Computed values

DD-RSH-CAM with spin-orbit coupling gives K4Ge(P2S6)2 in C2/c (on the r2SCAN+rVV10 structure) a theoretical direct gap E$_{g}$^dir of 4.26 eV.

LDA gives α-BeCl$_{2}$ in Ibam an E$_{f}$ of -1.60 eV atom⁻¹. Experiment gives it a formation enthalpy of -490 kJ/mol (powder, 298 K, reaction calorimetry).

vdW-DF-cx predicts that cubic BaF$_{2}$ in Fm$\bar{3}$m has an E$_{f}$ of -3.98 eV atom⁻¹. When it is measured, the formation enthalpy is -1207.1 kJ/mol (298 K).

HSE06 gives Hf$_{2}$Au in I4/mmm a V/N of 20.3 Å³/atom. Experimentally, it has a volume of 20.19 Å³/atom (diffraction).

r2SCAN gives ilmenite (FeTiO$_{3}$) an E$_{f}$ of -2.53 eV atom⁻¹. As measured, it has a formation enthalpy of -1233.3 kJ/mol (ilmenite, 298 K).

HSE06 gives CaZn$_{2}$P$_{2}$ in P$\bar{3}$m1 a theoretical direct gap E$_{g}$^dir of 1.87 eV.

OFR2 predicts that chalcopyrite CdGeAs$_{2}$ has a bulk elastic modulus of 63 GPa. In the lab, CdGeAs2 (I-42d) shows a bulk modulus of 69.9 GPa (from the measured elastic constants of Hailing et al. 1982).

r²SCAN0 predicts that CsInTe$_{2}$ in C2/c has a V/N of 43.8 Å³/atom. As measured, it has a volume of 42.56 Å³/atom (293 K, diffraction).

r2SCAN predicts that CsYHgSe$_{3}$ in Cmcm has a V/N of 32.0 Å³/atom. Experiment gives it a volume of 30.65 Å³/atom (153 K, diffraction).

r2SCAN gives Lu$_{2}$O$_{3}$ in Ia$\bar{3}$ an E$_{coh}$ of 7.24 eV atom⁻¹.

optB86b-vdW predicts that ordered chalcopyrite ZnSnP$_{2}$ has a V/N of 22.8 Å³/atom.

HSE06 predicts that scheelite-type PbWO4 in I41/a (remark: of the electrons alone, at long wavelengths) has a real part of the refractive index of 2.06 and a birefringence of 0.0518. In the lab, it shows a refractive index of 2.17 (scheelite, single crystal, at 600 nm, lower of two principal indices) and a size of the birefringence of 0.08 (stolzite, at 589 nm).